Calculated properties

Calculations on orthorhombic tridymite (SiO2) (C222_1) with SevenNet-0 (machine-learned potential) yield a volume per atom of 15.8 A^3/atom. In the lab, SiO2 (C2221) shows a volume of 15.08 Å³/atom (diffraction).
Calculations on Mg3ZnO4 (R-3m) with RPBE+D3 yield a volume per atom of 9.7 A^3/atom.